* C14H6Mn2O6 (P-1): r²SCAN+rVV10 (remark: doubtful) mean electron effective mass 5.95 electron masses
* In2SeS (Cm): r²SCAN+D3(BJ) (remark: doubtful) lattice constant c 4.644 Å
* silicon tetrafluoride (I-43m), at 2 GPa: r²SCAN+D3(BJ) density 2.688 g/cm³, mean distance to the nearest neighbour 1.565 Å, mean distance from the Si site to its 4 nearest neighbours 1.565 Å [expt.: SiF4 (cubic, I-43m) at ambient pressure: density 2.12 g/cm³]
* SnPb4S5 (R-3m): SOGGA11 calculated band gap 0.00 eV [expt.: Pb0.8Sn0.2S (alloy, Pnma): band gap 1.22 eV (295 K, diffuse reflectance)]
* FePdSrAs2 (F222): DFT (PBEsol) net magnetic moment 0.00 μB per atom
* AgCuHgSnTe4 (I-4), -1.5% uniaxial strain along [100]: hybrid DFT (HSE06) calculated smallest direct gap 0.238 eV
* Mn2WGe (P4/mmm), +2.25% biaxial strain in the (001) plane: DFT (PBEsol) (remark: doubtful: two programs disagree under PBEsol) refractive index at 589 nm 3.534, extinction coefficient at 589 nm 3.985
* Sb3Ga3N5As (P3m1): PBEsol+D3(BJ) density of states within about 0.4 eV of the Fermi level 0.216 states/eV per atom
* Ni3O4 (Cmmm): DFT (r2SCAN) longest distance from O to its first shell of neighbours 2.043 Å
* PdNb2 (Fmmm): HISS bulk modulus 201 GPa
* TiReS4 (R3m): PBEsol+DMFT largest lasting moment of a d shell in the paramagnet 0.169 μB, largest instantaneous moment of a d shell 1.491 μB, mass enhancement of the quasiparticles 1.076
* Al4N2AsSb (P3m1), at 10 GPa: DFT (PBEsol) volume 14.5 Å³ per atom
* C34H54S2 (P-1): DFT (LDA) hole mass (harmonic mean over directions) 3.567 m_e
* SiHF3 (P63), at 8 GPa: rVV10 (remark: doubtful) hole mass (harmonic mean over directions) 3.315 m_e
* C14H12O8S4 (P-1), +3.6% uniaxial strain along [100], other dimensions held: HSE06+D3(BJ) calculated smallest direct gap 1.727 eV
* VNi (Pmma): hybrid DFT (HSE06) (remark: doubtful: it includes the strain energy of another functional's geometry) energy relative to the CsCl type structure 99.47 meV/atom